| formula | symmetry | case | functional | volume [Å³ per atom] | measured |
|---|---|---|---|---|---|
| rhombohedral CHf2N | R-3m | - | LDA | 11.6 | - |
| orthorhombic Fe4Ni | Fmmm | -2% biaxial strain in the (001) plane | MACE-MPA-0 (machine-learned potential) | 11.5 | - |
| orthorhombic GeSi3 | Fmm2 | - | GFN1-xTB (tight binding) | 23.7 | - |
| tetragonal CoNi2RuSi8 | P4mm | -1.5% biaxial strain in the (100) plane | GGA-PBEsol | 13.0 | - |
| monoclinic Ge3O8Ti | C2/m | - | GGA-PBE | 10.0 | - |
| rhombohedral Cd5S3Se2 | R3m | at 4 GPa | PET-OMat-S (machine-learned potential) | 25.8 | - |
| rhombohedral As2CdSi | R3m | -1.2% biaxial strain in the (0001) plane | GGA-PBEsol | 24.1 | - |
| tetragonal C2CrPr | P41 | - | GGA-PBE | 14.2 | - |
| AlPN2 | C2/m | - | rev-vdW-DF2 | 12.4 | - |
| MnP-type NiSi | Pnma | - | r²SCAN | 11.9 | volume 12.09 Å³/atom (diffraction) |
| hexagonal O3Re | P6322 | +3% biaxial strain in the (0001) plane | MACE-MPA-0 (machine-learned potential) | 12.5 | unstrained O3Re (Pm-3m): volume 13.02 Å³/atom (diffraction) |
| Fe4Co5Ni | P4/mmm | - | EAM (force field) | 11.3 | - |